Calculated properties

DFT-PBEsol predicts that Pt$_{3}$Ni$_{3}$GeSi$_{2}$ (space group Pm, No. 6) has an E$_{f}$ of -0.57 eV/atom. DFT (LDA) gives AgFeH₄ (space group Cmmm, no. 65) (remark: doubtful: it includes the strain energy of another functional's geometry) an E$_{f}$ of 0.17 eV/atom. DFT-r2SCAN predicts that ordered PbS$_{0.5}$Se$_{0.5}$ (space group P4/nmm, No. 129) has an E$_{f}$ of -0.67 eV/atom. DFT-PBE gives Ba$_{2}$LaSbO$_{6}$ (space group R-3, No. 148) an E$_{f}$ of -2.59 eV/atom. DFT-PBE predicts that PdPtGe$_{2}$ (space group P4mm, No. 99) (initial structure: P4mm) has an E$_{f}$ of -0.37 eV/atom. RPBE predicts that Fe2PtNi (space group C2/m) (remark: doubtful: it includes the strain energy of another functional's geometry) has an E$_{f}$ of -0.09 eV/atom. MACE-MPA-0 (machine-learned potential) gives Sr$_{3}$ZrSn$_{2}$O$_{9}$ (space group Pmm2, No. 25) an E$_{f}$ of -2.68 eV/atom. DFT (LDA) predicts that CaSnS$_{2}$ (space group Cmmm, No. 65) (remark: doubtful: it includes the strain energy of another functional's geometry) has an E$_{f}$ of -1.43 eV/atom. PET-MAD-S 1.6 (machine-learned potential) predicts that SnSi$_{5}$Ge$_{6}$ (space group P3m1, No. 156) has an E$_{f}$ of 0.04 eV/atom. PBE+U predicts that SrMn$_{3}$Ni$_{4}$O$_{12}$ (space group Im-3, No. 204) has an E$_{f}$ of -1.57 eV/atom. DFT-PBEsol gives Ga$_{4}$Al$_{3}$N$_{4}$Sb$_{3}$ (space group Cm, No. 8) an E$_{f}$ of -0.32 eV/atom. PET-OMat-S (machine-learned potential) predicts that NdFeS$_{3}$ (space group Pm-3m, No. 221) has an E$_{f}$ of -0.91 eV/atom. revPBE gives MgCd3S2Se2 (space group P3m1) an E$_{f}$ of -0.79 eV/atom. SevenNet-l3i5 (machine-learned potential) predicts that NaYZr$_{2}$O$_{6}$ (space group Pmm2, No. 25) has an E$_{f}$ of -3.05 eV/atom. DFT-PBEsol gives LuAl$_{3}$O$_{6}$ (space group R3, No. 146) (remark: doubtful: it includes the strain energy of another functional's geometry) an E$_{f}$ of -3.12 eV/atom. DFT-PBE predicts that ordered Zr$_{0.5}$Hf$_{0.5}$N (space group Pmmn, No. 59) has an E$_{f}$ of -1.71 eV/atom. DFT-PBE predicts that ordered CoSi$_{0.25}$Ge$_{0.75}$ (space group Cm, No. 8) has an E$_{f}$ of -0.20 eV/atom. In experiments on HfTiO4 (orthorhombic alpha-PbO2 type, disordered, Pbcn), the formation enthalpy is -2034 kJ/mol (powder, 298 K, oxide-melt solution calorimetry with tabulated oxide enthalpies). MACE-MPA-0+D3(BJ) (machine-learned potential) predicts that HfTiO4 (space group P-4m2) has an E$_{f}$ of -3.39 eV/atom. DFT-PBE predicts that Ta$_{3}$Ni$_{2}$Si (space group Fd-3m, No. 227) has an E$_{f}$ of -0.41 eV/atom. DFT-PBEsol predicts that LaNi$_{2}$SnSi (space group I4mm, No. 107) has an E$_{f}$ of -0.68 eV/atom. DFT-PBE gives ordered InAs$_{0.75}$Sb$_{0.25}$ (space group Pc, No. 7) (remark: doubtful: it includes the strain energy of another functional's geometry) an E$_{f}$ of -0.20 eV/atom. rev-vdW-DF2 gives SnCdO$_{2}$ (space group P4/nmm, No. 129) an E$_{f}$ of -1.14 eV/atom. r2SCAN+rVV10 gives ordered Ge$_{0.5}$Sn$_{0.5}$O (space group Cmc2$_{1}$, No. 36) (remark: doubtful: it includes the strain energy of another functional's geometry) an E$_{f}$ of -1.20 eV/atom. DFT-r2SCAN predicts that Mg$_{4}$Zn$_{3}$O$_{7}$ (space group R-3m, No. 166) (remark: doubtful: it includes the strain energy of another functional's geometry) has an E$_{f}$ of -2.35 eV/atom.